First-principles data

Task: estimate the Tersoff (force field) result for ordered Ge0.125Si0.875 (space group R3m, #160) ((0001) in-plane biaxial strain of -2%).
Answer: mean atomic volume 19.7 A^3/atom

Q: What does DFT-PBE give for Al2Sc2YN5 (space group R3m, #160)?
A: The conduction-band effective mass is 0.33 m_e.

Q: What does GFN1-xTB (tight binding) give for NiCo2Si6 (space group P-3m1, #164) ((0001) in-plane biaxial strain of -2.4%)?
A: The mean atomic volume is 13.7 A^3/atom.

Q: What does DFT-PBEsol give for WNb3O8 (space group Immm, #71) (uniaxial strain ∥ [010]: -1.5%)?
A: The mean atomic volume is 11.4 A^3/atom.

Task: estimate the DFT-PBEsol result for PdTiCu2 (space group P4/mmm, #123).
Answer: DOS within ~0.2 eV of E_F 1.455 states/eV per atom, avg. Fermi velocity v_F 1.840 10⁵ m/s, near-E_F spin polarization 24.49 % and highest spin moment of any atom 0.523 Bohr magnetons

Task: estimate the DFT-PBEsol result for W3ZrSi4 (space group Pmm2, #25).
Answer: DOS within ~0.2 eV of E_F 0.428 states/eV per atom

Q: What does DFT-PBEsol give for ordered Si0.5Ge0.5 (space group Pm, #6) (-3% strain along [001], no Poisson relaxation)?
A: The strain energy is 10.19 meV atom⁻¹ and the uniaxial stress (tension positive) is -5.112 GPa.

Q: What does MACE-MPA-0 (machine-learned potential) give for HfSi5C3Ge3 (space group P3m1)?
A: The E_f is 0.07 eV per atom.

Task: estimate the DFT-r2SCAN result for In2ZnSe4 (space group I-4, #82) ((001) in-plane biaxial strain of +2.25%).
Answer: mean atomic volume 28.0 A^3/atom
In experiments on unstrained In2ZnSe4 (I-4), the volume is 26.60 Å³/atom (diffraction).

Q: What does DFT (LDA) give for PdIrGeSi (space group Pm, #6) ((100) in-plane biaxial strain of -1.2%)?
A: The mean atomic volume is 14.5 A^3/atom.

Task: estimate the MACE-MPA-0 (machine-learned potential) result for Sn2YKO6 (space group Amm2, #38) (under an applied pressure of 2.5 GPa).
Answer: mean atomic volume 13.4 A^3/atom

Task: estimate the DFT-PBE result for As2Pb2O7 (space group Fd-3m) (remark: doubtful).
Answer: DOS within ~0.4 eV of E_F 0.316 states/eV per atom

Task: estimate the DFT-HSE06 result for InS (space group P6_3/mmc, #194).
Answer: calculated direct gap E_g,dir 1.667 eV
Experimentally, InS (β, orthorhombic) has a smallest direct gap of 2.58 eV.

Task: estimate the HSE06@PBE result for ordered Ga0.75Al0.25Sb (space group Pmm2, #25) (remark: doubtful: the step to a band edge, which was taken from another method's bands, may not hold here).
Answer: calculated band gap 0.91 eV

Task: estimate the rigid-ion Morse (force field) result for NiO (space group R-3m, #166) (uniaxial strain ∥ [11-20]: +1%).
Answer: strain energy 0.815 meV atom⁻¹ and uniaxial stress (tension positive) 2.819 GPa

Task: estimate the DFT (LDA) result for ordered W0.5Mo0.5S1.5Te0.5 (space group P3m1, #156) (+1.5% shear deformation between [1-100] and [0001]).
Answer: direction-averaged hole mass m_h (harmonic mean) 0.825 m_e